Pd2Si (P-62m): calculated and measured properties

Lattice constant a. Calculations give 6.463 Å with MS2, 6.45 Å with r2SCAN+rVV10, 6.473 Å with PBE+D3, 6.472 Å with r2SCAN, 6.439 Å with HSE06, 6.468 Å with PBEsol, 6.535 Å with PBE, 6.446 Å with PBE0, 6.415 Å with LDA, 6.489 Å with rev-vdW-DF2, 6.548 Å with revPBE, 6.568 Å with rVV10, 6.483 Å with vdW-DF3-opt2 and 6.488 Å with optB86b-vdW. Experiment gives 6.493 Å (Fe2P type).

Debye temperature. Calculations give 303 K with revPBE, 336 K with HSE06, 339 K with LDA, 176 K with BLYP, 311 K with PBE, 287 K with LAK, 324 K with OFR2, 333 K with PBEsol, 325 K with PBE0, 336 K with r2SCANh, 319.1 K with MACE-MPA-0 (machine-learned potential), 321 K with r2SCAN, 305 K with BEEF-vdW and 340 K with MS2. In the lab it is 337 K (calorimetric, low-temperature specific heat).

Thermal expansion at 300 K. Calculations give 13.4 10⁻⁶/K with r2SCAN and 14.49 10⁻⁶/K with r2SCAN, quasi-harmonic to first order. Measurements give 15.5 10⁻⁶/K.

Density. Calculations give 9.45 g/cm³ with r2SCAN, 9.836 g/cm³ with LDA, 9.229 g/cm³ with PBE, 9.63 g/cm³ with revTPSS and 9.61 g/cm³ with PBEsol. Experiment gives 9.589 g/cm³ (Fe2P type, X-ray density), 9.6 g/cm³, 9.46 g/cm³ (hexagonal, large cell) and 9.59 g/cm³.

Lattice constant c. Calculations give 3.549 Å with revPBE, 3.5 Å with HSE06, 3.6 Å with B3LYP, 3.501 Å with r2SCAN, 3.54 Å with optB88-vdW, 3.516 Å with PBE, 3.492 Å with r2SCAN+D4, 3.446 Å with PBEsol, 3.424 Å with LDA, 3.467 Å with AM05, 3.468 Å with r2SCAN+D3, 3.465 Å with HSEsol, 3.569 Å with LAK and 3.455 Å with MS2. Experiment gives 3.45 Å (C22 type), 3.43 Å (C22) and 3.433 Å (Fe2P type (C22), Pd-rich limit).

Band gap. Calculations give 0.00 eV with PBEsol, 0.00 eV with r2SCAN, 0.00 eV with BEEF-vdW, 0.00 eV with HSEsol, 0.00 eV with PBE, 0.00 eV with TM, 0.00 eV with LDA, 0.00 eV with HSE06, 0.00 eV with LDA (VWN), 0.00 eV with MS1, 0.00 eV with LDA+SOC, 0.00 eV with LAK, 0.00 eV with MS-B86bl and 0.00 eV with optB86b-vdW. In the lab it is 0 eV (a metal, no gap).

Melting point. Calculations give 1492 K with PET-MAD, by thermodynamic integration, by a universal potential. Experiment gives 1394 °C, or 1667 K, 1398 °C, or 1671 K and 1670 K.

Formation energy. Calculations give -0.856 eV/atom with PBE0, -0.708 eV/atom with MS1, -0.689 eV/atom with PBE, -0.683 eV/atom with r2SCAN, -0.681 eV/atom with rev-vdW-DF2, -0.69 eV/atom with PET-MAD-S 1.6 (machine-learned potential), -0.679 eV/atom with OFR2, -0.762 eV/atom with PBEsol, -0.871 eV/atom with HSE06, -0.68 eV/atom with the RPA on formation and cohesion (on r2SCAN's orbitals), -0.687 eV/atom with vdW-DF3-opt2, -0.612 eV/atom with optB88-vdW, -0.504 eV/atom with BLYP and -0.771 eV/atom with LDA. Measurements give -240 kJ/mol, or -0.828 eV/atom (formation enthalpy, 298 K) and -240.2 kJ/mol, or -0.8297 eV/atom (formation enthalpy).

Resistivity at 300 K. Calculations give 21.9 μΩ cm with phonons alone in r2SCAN, at 300 K, 21.95 μΩ cm with r2SCAN and 20.15 μΩ cm with PBEsol. In the lab it is 30 μΩ cm (single crystal, high-purity bulk).

Plasma energy. Calculations give 4.51 eV with r2SCAN, from the optical spectrum, 4.5 eV with r2SCAN, 4.34 eV with PBEsol, 4.45 eV with r2SCAN, from the Fermi surface and 4.29 eV with PBEsol, from the Fermi surface. Experiment gives 2.8 eV (Drude fit to optical constants).